- Zn2GaO2N in Cmc21: HSE06+D3 formation enthalpy -1.23 eV atom⁻¹
- HgBiSb in R3m: r²SCAN+rVV10 bulk modulus B0 20 GPa
- CsCl-type MgO: HSE06 with spin-orbit coupling Eg (HSE06+SOC) 4.15 eV, topological gap (HSE06) 0.00 eV
- YZrSn in P4/nmm: DFT (r2SCAN) (remark: the magnetic order is undecided) maximum local magnetic moment 0.12 Bohr magnetons, spontaneous magnetization 0.02 T, abs((N_↑ − N_↓)/(N_↑ + N_↓)) at EF 20 %, FM stabilisation energy against the most favourable competing order 1 meV per magnetic atom
- chalcopyrite CuAlTe2: B3LYP calculated E_gap 2.29 eV; vs experiment: band gap = 2.06 eV
- FePd7 in I4/mmm: DFT (r2SCAN) net spin moment 0.72 Bohr magnetons per atom
- Sc2Ir3Al in Cmmm: DFT (r2SCAN) shear modulus of elasticity 101 GPa, modulus of elasticity 260 GPa
- wurtzite ZnO in P63mc: DFT (r2SCAN) formation enthalpy -1.64 eV atom⁻¹; vs experiment: formation enthalpy = -348.3 kJ/mol (zincite, 298 K)
- Ba5Ir6O18 in Im-3: r²SCAN, from the optical spectrum conduction-electron plasma energy 0.65 eV
- Na5Ag2Tl5 in R-3m: r²SCAN, with independent particles k_film(365 nm) 2.61, real part of the film's complex refractive index at 365 nm 1.20
- Pb2O3 in P21/c: hybrid DFT (HSE06) calculated minimum vertical gap between the valence and conduction bands 2.17 eV
- Li11TiP5 in Cm: hybrid DFT (HSE06) calculated minimum vertical gap between the valence and conduction bands 1.58 eV
- Sc2SiI2 in R-3m: hybrid DFT (HSE06) calculated minimum vertical gap between the valence and conduction bands 1.06 eV
- HfTe4 in P4/mcc: DFT (r2SCAN) shear modulus of elasticity 24 GPa, modulus of elasticity 56 GPa
- ScNi2 in Fd-3m: r²SCAN, quasi-harmonic to first order average linear CTE at 300 K (r2SCAN) 11.0 ppm/K, mean αL (r²SCAN, 300–1000 K) 11.8 ppm/K, mode-averaged Grüneisen parameter at 300 K calculated with the r²SCAN functional 1.72, (∂P/∂T)_V at 300 K (r2SCAN) 5.02 MPa/K
- ZnCN2 in I-42d: PBE0 formation enthalpy -0.09 eV atom⁻¹